Calculated properties

Formula & Space group & Case & experiment & Theory & Remark & Result \\
\hline
In3Ga3P5As & Cm & - & - & GGA-PBE & - & E_f -0.3 eV/atom \\
MgGeN2 & R-3m & H_i[0] defect, 28-atom supercell, referenced to the pure elements & - & MACE-MPA-0+D3(BJ) (machine-learned potential) & - & energy of formation 1.3 eV \\
HfSn & - & film, in (11-20) orientation,, approximately 8 Å thick, with Rh on the outermost Hf sites & - & GGA-PBEsol & doubtful & nearest-neighbor distance between a substituted site and the rest of the film 2.478 angstrom \\
WIrO4 & Cmmm & (010) surface, 13.5 Å film & - & WC & doubtful: it includes the strain energy of another functional's geometry & γ_surf 1.1 J m-2 \\
(11-20)-oriented ordered CdS0.6Se0.4 surface & R3m & 8.4 Å thick layer & - & GGA-PBEsol & - & EA 4.4 eV \\
ordered MgS0.25Se0.75 & R3m & v_Se[0] defect (site 2 of 3), 32-atom supercell & - & DFT-LDA & - & average outward relaxation of the first-neighbor shell around the defect -0.248 angstrom; greatest distance moved by any host atom 0.325 angstrom \\
1T-PtTe2 & - & v_Pt[0] defect, supercell size: 27 atoms, chemical potential limit: Pt-rich & - & PBE+D3(BJ) & - & energy of formation 2.0 eV \\
Na3Ba3Bi2P & P-6 & - & - & GGA-PBEsol & - & me* 0.10 m_e \\
TaSeTe & P-6m2 & Bi_Ta defect (next to 6 Te), site fraction 1/8 & - & PET-MAD-S 1.6 (machine-learned potential) & doubtful: it includes the strain energy of another functional's geometry & substitution energy 2.3 eV \\
LiFeSSe & P3m1 & - & - & SevenNet-0 (machine-learned potential) & - & cell volume per atom 21 A^3/atom \\
BN & P-6m2 & 2D form, 3L & - & non-SCC DFTB+LJ (tight binding) & - & me* 0.54 m_e \\
ordered Zr0.5Ti0.5Si & Pmc21 & Ti_Zr[0] defect, 32-atom supercell, referenced to the pure elements & - & GGA-PBE & doubtful: it includes the strain energy of another functional's geometry & energy of formation 0.2 eV \\
YScTa2O8 & P2 & W substituting for Ta (site 1 of 2), 1 in 4 & - & DFT-LDA & - & calculated largest energy gap near the Fermi level 3.261 eV; calculated highest occupied to lowest unoccupied eigenvalue gap 0.052 eV \\
ordered Sn0.5Ge0.5Se & Pmc21 & 2D form, 1 monolayer & - & HSE06@PBE & doubtful & EA 3.5 eV \\
(111)-oriented PtAg3 surface & Pm-3m & 4.6 Å thick layer & - & GGA-PBEsol & - & electron work function 5.1 eV \\
(11-20)-oriented CuInSSe surface & P3m1 & 4.0 Å thick layer & bulk CuInSSe (alloy, I-42d): band gap 1.2 eV & MS2 & - & calculated direct band gap 1.175 eV \\
Mg2Sc & P63/mmc & neutral Mg vacancy, 24-atom cell, Mg-rich & - & GGA-PBEsol & - & energy of formation 1.2 eV \\
YAlO3 & - & (11-20) film, about 11 Å thick (on the ordered crystal's own axes) & - & revTPSS & - & EA 2.3 eV \\
LuAl3O6 & R3 & v_Al[0] defect (site 2 of 3), 40-atom supercell & - & GGA-PBE & - & net μ_spin per cell 3.001 μB; largest local magnetic moment (spin contribution) 0.310 μB \\
SbPO4 & P21/m & 2D form, 2L & - & PBEsol+D3(BJ) & - & ionization potential (IP) 6.2 eV \\
ordered In0.5Ga0.5S0.75Se0.25 & P3m1 & Cl_S defect (site 3 of 3), site fraction 1/12 & - & DFT-LDA & doubtful: it includes the strain energy of another functional's geometry & substitution energy 0.4 eV \\
ZrPbSiO6 & P2 & - & - & SevenNet-0 (machine-learned potential) & - & cell volume per atom 22 A^3/atom \\
ordered Cd0.25Hg0.25Zn0.5S & Cm & biaxially strained by +1% in the (10-10) plane & - & GGA-PBEsol & - & calculated largest energy gap near the Fermi level 0.635 eV; calculated highest occupied to lowest unoccupied eigenvalue gap 0.635 eV \\
Y4In3Cu & Im-3m & - & - & TPSS & doubtful: it includes the strain energy of another functional's geometry & enthalpy of mixing ΔH_mix from the Pm-3m end members YCu and YIn 34.45 meV/atom \\